{"formula": "HfNiSi3", "sg": "P2/m", "case": "+0.8% biaxial strain in the (100) plane", "xc": "HSE06", "atomic volume [Å^3/atom]": 15}
{"formula": "rhombohedral Sr2Rh3Pt", "sg": "R-3m, No. 166", "case": "at 2.5 GPa", "xc": "LDA", "atomic volume [Å^3/atom]": 18}
{"formula": "tetragonal RuIn3", "sg": "P42/mnm, No. 136", "case": "-0.5% uniaxial strain along [100]", "xc": "HSE06", "atomic volume [Å^3/atom]": 22}
{"formula": "tetragonal SnMoO4", "sg": "I41md, No. 109", "xc": "r2SCAN", "atomic volume [Å^3/atom]": 12}
{"formula": "orthorhombic MgLaLuO4", "sg": "Aem2, No. 39", "case": "at 2 GPa", "xc": "PBEsol", "atomic volume [Å^3/atom]": 12}
{"formula": "orthorhombic Ba3Sn5", "sg": "Cmcm, No. 63", "case": "+1% biaxial strain in the (001) plane", "xc": "r2SCAN", "atomic volume [Å^3/atom]": 36, "expt.": "unstrained Ba3Sn5 (Cmcm): volume 34.51 Å³/atom (diffraction)"}
{"formula": "tetragonal TaZn", "sg": "P4/nmm, No. 129", "xc": "PBEsol", "atomic volume [Å^3/atom]": 16}
{"formula": "rhombohedral Au2Al2C3", "sg": "R3m, No. 160", "xc": "AM05", "atomic volume [Å^3/atom]": 13}
{"formula": "Mg3Y4Sn", "sg": "R-3m", "xc": "r2SCAN", "atomic volume [Å^3/atom]": 27}
{"formula": "monoclinic Ag4Au5Zn", "sg": "P2/m, No. 10", "case": "+1% uniaxial strain along [100]", "xc": "HSE06", "atomic volume [Å^3/atom]": 17}
{"formula": "tetragonal Hf2RuPdAs2", "sg": "I-42d, No. 122", "xc": "HSE06", "atomic volume [Å^3/atom]": 18}
{"formula": "trigonal Ta2TiSi2C5", "sg": "P3m1, No. 156", "case": "P3m1 order with 30% unlike pairs", "xc": "PBEsol", "atomic volume [Å^3/atom]": 12}
{"formula": "Ag7Ge", "sg": "Fm-3m", "case": "-0.5% biaxial strain in the (001) plane", "xc": "r2SCAN", "atomic volume [Å^3/atom]": 17}
{"formula": "NbWMn2", "sg": "P4/mmm", "case": "P4/mmm order with 67% unlike pairs", "xc": "MACE-MPA-0 (machine-learned potential)", "atomic volume [Å^3/atom]": 14}
{"formula": "MnFe2Si", "sg": "Fm-3m", "xc": "PBEsol", "atomic volume [Å^3/atom]": 11, "expt.": "volume 10.92 Å³/atom (diffraction)"}
{"formula": "Ir4Al5Ge", "sg": "Cmmm", "xc": "rMS-RPBEl", "atomic volume [Å^3/atom]": 14}